First-principles data

Mg₆CdHgZn₄O₁₂ (P1) by SevenNet-l3i5+D3(BJ) (machine-learned potential) -> formation energy -1.92 eV/atom
TiCrN₂ (P4/mmm) by LDA (remark: doubtful: it includes the strain energy of another functional's geometry) -> formation energy -1.40 eV/atom
In₃GaAlP₄As (Cm) by PBEsol -> formation energy -0.29 eV/atom
1T-PtSSe, ultrathin sheet, 1 layer by PET-OMAD-S (machine-learned potential) (remark: doubtful: it includes the strain energy of another functional's geometry) -> formation energy -0.38 eV/atom
Pb2TiSnO6 (R3m) by MACE-MPA-0 (machine-learned potential) -> formation energy -1.99 eV/atom
PtSTe (P3m1), ultrathin sheet, 1 layer by LDA (remark: doubtful: it includes the strain energy of another functional's geometry) -> formation energy -0.28 eV/atom
InVC₂ (R3m) by PBEsol -> formation energy 0.67 eV/atom
RhPbBi (Ima2) by revPBE (remark: doubtful: it includes the strain energy of another functional's geometry) -> formation energy -0.01 eV/atom
BaSrSnPbO6 (F-43m) by MACE-MPA-0 (machine-learned potential) -> formation energy -2.06 eV/atom
In₂Ga₆P₆AsSb (Cm) by PBE+D3 (remark: doubtful: it includes the strain energy of another functional's geometry) -> formation energy -0.31 eV/atom
Heusler LuCu₂In (Fm3̄m) by PBE -> formation energy -0.31 eV/atom
Al₄Sb₃N (P4̄3m) by MACE-MPA-0 (machine-learned potential) -> formation energy -0.25 eV/atom
ordered MoS₁.₇₅Se₀.₂₅ (P3m1) by PBE+D3(BJ) -> formation energy -0.96 eV/atom
orthorhombic PtSi (Pnma) by r2SCAN (remark: doubtful: it includes the strain energy of another functional's geometry) -> formation energy -0.68 eV/atom [observed: formation enthalpy -120 kJ/mol, or -0.62 eV/atom (298.15 K)]
ZrSiC2 (P63mc) by PBE -> formation energy -0.03 eV/atom
ordered Zr₀.₅Ti₀.₅Si (Pmn2₁) by PBEsol -> formation energy -0.93 eV/atom
In₂AlGaAsSb₃ (Amm2) by PBEsol -> formation energy -0.10 eV/atom
Nb₄V₂C₃ (C2/m) by PBE -> formation energy -0.49 eV/atom
ordered Mg₀.₃₇₅Zn₀.₆₂₅S (Pm) by PET-OMAD-S+D3(BJ) (machine-learned potential) -> formation energy -1.09 eV/atom
TiMo₂NiGe₈ (Pm) by PET-OMat-S (machine-learned potential) -> formation energy -0.13 eV/atom
Au₄Pb₂P₃Sb (Cm) by TPSS (remark: doubtful: it includes the strain energy of another functional's geometry) -> formation energy 0.05 eV/atom
Ta2NbV3N6 (P31m) by LDA -> formation energy -1.34 eV/atom
InGaAlN3 (P21) by rev-vdW-DF2 -> formation energy -0.74 eV/atom
Be₃ZnO₄ (Amm2) by PBE (remark: doubtful: it includes the strain energy of another functional's geometry) -> formation energy -2.26 eV/atom
SnSi2Ge (Fmm2) by PET-OMAD-S (machine-learned potential) -> formation energy 0.17 eV/atom
ordered Al₀.₅Ga₀.₅N (Cm) by WC -> formation energy -1.20 eV/atom
ordered SnSe₀.₂₅S₀.₇₅ (Pm3̄m) by PBE -> formation energy -0.40 eV/atom
Al5GaN6 (C2/m) by PBEsol -> formation energy -1.20 eV/atom
Nb₃VC₂ (P3m1) by PET-OMAD-S (machine-learned potential) -> formation energy -0.50 eV/atom
TiGePTe₂ (R3m), ultrathin sheet, 1 layer by PBE+D3(BJ) -> formation energy -0.28 eV/atom
IrPtSi₂ (P2₁/m) by optB86b-vdW (remark: doubtful: it includes the strain energy of another functional's geometry) -> formation energy -0.71 eV/atom
CdZrSb₂ (P3m1) by PET-MAD-S 1.6 (machine-learned potential) -> formation energy -0.22 eV/atom